DFT results

## cubic Sr2FeNiO6 in Fm-3m, V_{Fe}[0] center, 40-atom cell
HSEsol results
maximum spin magnetic moment on a single atom: 3.196 μ_B

## orthorhombic In4PAsSb2 in Amm2
DFT-PBEsol results
polycrystalline transverse sound velocity: 2.044 km s⁻¹
Debye temperature derived from elastic moduli: 217.4 K

## monoclinic Co16Ni2P9 in Cm, middle pair
DFT-r2SCAN results
lattice constant a: 8.792 Å
unit-cell edge length b: 9.931 Å
cell parameter along the c axis: 6.637 Å
closest separation of the Ni atom pair: 3.154 Å

## orthorhombic CuCrO2 in Cmcm
vdW-DF2 results
maximum spin magnetic moment on a single atom: 2.646 μ_B
expt.: CuCrO2 (R-3m): ordered moment = 2.8 μB (single crystal, for Cr, 5 K, neutron diffraction)

## trigonal NiAuAgIn2 in P3m1, V_{In}[0] center (next to 3 Ag, 3 Au, 3 In and 2 Ni), 30-atom cell
r2SCAN+SOC results
density of states within about 0.4 eV of the Fermi energy: 0.489 states/eV per atom

## monoclinic K3Sb2 (110) in C2/c, 12.9 Å film
DFT-r2SCAN results
mean nearest-neighbour (NN) spacing: 3.242 Å
vertical distance between the film's topmost and bottommost nuclei: 10.88 Å
shortest interatomic distance d_min: 2.764 Å

## orthorhombic CrMnNi4 in Amm2
MACE-MPA-0 (machine-learned potential) results
ΔEf: 0.02 eV per atom

## InN, As_{In} center, 1 in 24
DFT-HSE06 results
substitution energy: 2.06 eV

## rhombohedral K3CuC4N4 in R3c
DFT-PBEsol results
lattice constant a: 9.670 Å
cell parameter along the c axis: 16.88 Å

## orthorhombic Cs3AuGe4 (100) in Pmmn, 14.2 Å film
DFT-HSE06 results
calculated energy gap: 0.91 eV

## Fe4Pd4Ni5, (100) surface slab, about 9 Å thick (on the ordered crystal's own axes)
DFT-PBEsol results
lattice constant a: 3.613 Å
unit-cell edge length b: 9.350 Å
mean nearest-neighbour (NN) spacing: 2.437 Å
geometric thickness (center to center of the outermost atoms): 8.418 Å

## tetragonal VMoTaO6 (101) in P-421m, 8.3 Å film
HSE12 results
IP: 5.47 eV

## tetragonal Ba2TiSe4 in I4/mmm
DFT-r2SCAN results
mean atomic volume: 29.1 Å³/atom

## In4AsSb3 in I-42m
MACE-MPA-0 (machine-learned potential) results
Hill shear modulus: 17.59 GPa
Young's modulus (Voigt–Reuss–Hill average): 46.37 GPa
single-crystal elastic constant C11: 55.49 GPa
single-crystal elastic constant C12: 35.96 GPa
single-crystal elastic constant C13: 35.95 GPa
single-crystal elastic constant C33: 56.02 GPa

## tetragonal ScPt12Sn3 in P4/mmm, V_{Pt}[0] center (site 5 of 5), 32-atom cell, from the pure elements
DFT-HSE06 results
remark: doubtful: it includes the strain energy of another functional's geometry
defect formation enthalpy ΔHf: 0.94 eV

## trigonal BaLaAl2Ge2 (11-20) in P-3m1, 6.4 Å film
DFT-PBEsol results
surface energy per unit area: 0.98 J m-2

## rhombohedral RhCo4 in R-3m
DFT (LDA) results
density of states within about 0.2 eV of the Fermi energy: 1.438 states/eV per atom
near-EF spin polarization: -26.13 %
maximum spin magnetic moment on a single atom: 1.599 μ_B

## monoclinic Sr2Ag2In (010) in C2/c, 6.1 Å film
DFT (LDA) results
surface energy per unit area: 0.99 J m-2

## orthorhombic Rb2PdCl3I in Amm2, Rb_{i}[0] center, 28-atom cell, from the pure elements
MACE-MPA-0 (machine-learned potential) results
defect formation enthalpy ΔHf: -2.03 eV

## In2Te in Cmcm, (010) surface, 12.9 Å film
DFT-PBEsol results
surface energy per unit area: 0.36 J m-2

## tetragonal Sc3MnNi2 (110) in P4/mmm, 4.4 Å film
MACE-MPA-0 (machine-learned potential) results
surface energy per unit area: 1.09 J m-2

## cubic AgTeCl6 in Fm-3m
DFT-PBEsol results
ΔEf: -0.52 eV per atom

## Mg3Zn4O7 in C2, neutral O interstitial, 28-atom cell
AM05 results
calculated widest band gap in the vicinity of the Fermi level: 1.854 eV
calculated electronic gap between occupied and empty levels: 1.854 eV

## monoclinic H3GaNF3 in C2, Al_{Ga} center, 1 in 6
DFT-HSE06 results
remark: doubtful: the cell isn't fully relaxed
calculated widest band gap in the vicinity of the Fermi level: 7.699 eV
calculated electronic gap between occupied and empty levels: 7.699 eV

## orthorhombic CaLa2Zn (001) in Immm, 12.3 Å film
mBEEF results
remark: doubtful: it includes the strain energy of another functional's geometry
surface energy per unit area: 0.92 J m-2

## triclinic Fe8CoPt5Ni2 in P-1, far pair
DFT-PBEsol results
density of states within about 0.4 eV of the Fermi energy: 0.907 states/eV per atom
near-EF spin polarization: -24.96 %
cell spin magnetic moment: 52.44 μ_B
maximum spin magnetic moment on a single atom: 2.827 μ_B

## orthorhombic Sc2MnRh3 (010) in Cmmm, 13.1 Å film
DFT-PBEsol results
density of states within about 0.2 eV of the Fermi energy: 0.578 states/eV per atom
near-EF spin polarization: 12.14 %
maximum spin magnetic moment on a single atom: 3.574 μ_B

## hexagonal Ti4InSbN2 in P-6m2, In_{Sb}[0] center, 32-atom cell
DFT-PBEsol results
density of states within about 0.4 eV of the Fermi energy: 0.610 states/eV per atom

## Ba2NiCu in R3m, (11-20) surface, 4.3 Å film
r2SCAN+rVV10 results
density of states within about 0.2 eV of the Fermi energy: 0.960 states/eV per atom

## orthorhombic TiNiAl2 (001) in Cmcm, 12.5 Å film
DFT-r2SCAN results
surface energy per unit area: 2.33 J m-2

## hexagonal Y2IrGa3 (10-10) in P63/mmc, 14.1 Å film
DFT-PBEsol results
surface energy per unit area: 1.26 J m-2

## Ba2SrNBi in P2/m, Ge substituting for Bi, 1 in 6
DFT-PBEsol results
remark: doubtful
substitution energy: 1.72 eV